| Crystal | Symmetry | Case | lab value | Functional | Volume [A^3/atom] |
|---|---|---|---|---|---|
| monoclinic O6PtSSr2 | C2/m | - | - | PBE | 14.7 |
| diamond-cubic germanium | - | - | volume 22.63 Å³/atom (diffraction) | CHGNet 0.3.0 (machine-learned potential) | 23.9 |
| Si5C4Ge | R3m | at 8 GPa | - | GFN1-xTB (tight binding) | 12.8 |
| B2 CoFe | Pm-3m | +0.8% uniaxial deformation along [001] | unstrained CoFe (Pm-3m): volume 11.66 Å³/atom (diffraction) | LDA | 10.6 |
| cubic PtRu3 | Pm-3m | - | - | LAK | 14.5 |
| tetragonal AgORb | I4/mmm | -0.5% isotropic strain within the (001) plane | unstrained AgORb (I4/mmm): volume 23.74 Å³/atom (diffraction) | PBEsol | 23.7 |
| trigonal ordered PtS1.4Se0.6 | P3m1 | -1.6% uniaxial deformation along [1-100] | - | rev-vdW-DF2 | 19.0 |
| orthorhombic H2Mg2O5Si | Imm2 | - | - | r2SCAN | 11.5 |